1. Mo2S3Se (R3m), -3% biaxial strain in the (0001) plane: LDA computed smallest direct gap 1.651 eV
2. tantalum pentoxide (Ta2O5) (Cmmm), (001) biaxial strain, ε = +2.25%: GW (G0W0@PBE) computed smallest direct gap 3.976 eV; vs lab value: unstrained Ta2O5 (Amm2): band gap 4.0 eV (powder, diffuse reflectance)
3. 2H-silicon carbide, B4-type starting model: r²SCAN computed smallest direct gap 4.487 eV; vs lab value: SiC (3C, F-43m): smallest direct gap 5.8 eV (X5v-X1c critical point transition, assigned with band calculation, reflectivity)
4. iron trigallide (FeGa3) (P4_2/mnm), lattice parameters set to OsGa3 values: LDA computed smallest direct gap 0.704 eV